Computed values

crystal  space group  system  functional  mean atomic volume [A^3/atom]  observed
trigonal MnCuSrF$_6$  #163  -  PBE+U  15.2  -
FeSi-type RuSi  P213  -  r²SCAN  13.1  -
rhombohedral ordered Ga$_{0.4}$Al$_{0.6}$Sb$_{0.4}$As$_{0.6}$  #160  -  revPBE  27.1  -
trigonal ordered CdS$_{0.5}$Se$_{0.5}$  #156  +0.5% uniaxial strain along [0001]  r²SCAN+D4  26.9  -
orthorhombic NbSi$_3$C$_2$Ge$_2$  #38  at 10 GPa  GGA-PBEsol  14.5  -
Co4NiSi10  C2/m  +1.6% uniaxial strain along [001]  r²SCAN  12.6  -
trigonal PtHfSe$_4$  #164  -0.75% biaxial strain in the (0001) plane  rev-vdW-DF2  23.0  -
orthorhombic AlB$_2$N$_2$P  #44  -  PET-OMAD-S (machine-learned potential)  12.9  -
SrAl2Ge2  P-3m1  -  LAK  23.8  -
InGaAl2O6  Cm  -  PET-MAD-S 1.6 (machine-learned potential)  10.3  -
trigonal ZrSi$_3$O$_8$  #143  -  SevenNet-l3i5 (machine-learned potential)  19.0  -
WC-type MoN  P-6m2  -  r²SCAN+D3(BJ)  10.0  MoN (P63mc): volume = 10.01 Å³/atom (diffraction)
cubic ZnNi$_4$Zr  #216  -1.6% uniaxial strain along [001]  SevenNet-0 (machine-learned potential)  12.9  -
hexagonal Mo$_2$VTiN$_4$  #187  -  GGA-PBEsol  9.4  -
La12Co6Pb  Im-3  -  GGA-PBE  27.9  -
orthorhombic Ge$_2$SiN$_4$  #74  started as Imma (form 1)  MACE-MPA-0 (machine-learned potential)  9.5  -
tetragonal Sn$_2$PbSrO$_6$  #123  -  optB88-vdW  14.2  -
tetragonal NbAs  #109  -1% biaxial strain in the (110) plane  GGA-PBEsol  16.9  unstrained NbAs (I41md): volume = 17.39 Å³/atom (diffraction)
rhombohedral ordered Zr$_{0.5}$Ti$_{0.5}$N  #166  -  SevenNet-0 (machine-learned potential)  11.0  -
monoclinic WPbO$_5$  #7  -  PET-MAD-S 1.6 (machine-learned potential)  13.8  -
rhombohedral ordered CdS$_{0.8}$Se$_{0.2}$  #160  -  MACE-MPA-0 (machine-learned potential)  27.1  -
rhombohedral BiSb$_3$Se$_6$  #160  -  DFT-LDA  26.0  -
rhombohedral Ag$_4$NaSb$_2$  #166  +3% uniaxial strain along [1-100]  GGA-PBEsol  21.9  -
YSc3AlN5  R3m  -  GGA-PBE  11.5  -